DFT (PBEsol) run on BaMg2AuAg [I4mm], (100) surface, 4.5 Å film (remark: doubtful) finished: DOS within ~0.2 eV of E_F = 0.495 states/eV per atom
HSE06 hybrid DFT run on MgHfZrPd [P4mm], (110) surface, 11.5 Å film finished: computed E_gap = 0.00 eV
r2SCAN meta-GGA run on tetragonal NbVGe2Sb2 [#99], scandium substituting for niobium, 1 of 4 replaced finished: lattice parameter along the a axis = 3.691 Å, c = 8.121 Å, average nearest-neighbor distance at the 9-coordinate dopant site = 2.868 Å, change in average atomic volume = 1.222 %
DFT (PBEsol) run on ZrTiCu [P4/nmm], (100) surface, 4.6 Å film finished: workfunction = 3.69 eV
vdW-DF-C09 run on monoclinic La4IrSe2S [#10], tellurium substituting for selenium (site 2 of 2), 1 of 8 replaced finished: DOS within ~0.4 eV of E_F = 0.693 states/eV per atom
DFT (PBEsol) run on hexagonal La3CuSiSe7 [#173] finished: E_f = -1.47 eV/atom
TM run on orthorhombic Al5N4P [#44] finished: computed E_gap = 0.00 eV
r2SCAN meta-GGA run on TlTaF6 [R-3m], neutral F interstitial, 24-atom cell finished: net μ_spin per cell = 1 Bohr magnetons, maximum site-projected spin moment = 0.495 Bohr magnetons
DFT-LDA run on rhombohedral CdZn4S2Te3 [#160] (remark: doubtful: it includes the strain energy of another functional's geometry) finished: E_f = -0.49 eV/atom
r2SCAN meta-GGA run on tetragonal BaAg2GeSe4 [#121] finished: V/N = 26.9 Å3/atom; vs experiment: BaAg2GeSe4 (I222): volume = 26.44 Å³/atom (diffraction)
DFT (PBEsol) run on orthorhombic Fe5B2Si [#69], gallium substituting for silicon, 1 of 4 replaced finished: substitution energy E_sub = 1.26 eV
r²SCAN+D3(BJ)-ATM run on orthorhombic SrPdPt2O6 [#65], neutral copper interstitial, 30-atom supercell finished: computed widest band gap in the vicinity of the Fermi level = 0.204 eV, computed ε(lowest unoccupied) − ε(highest occupied) = 0.000 eV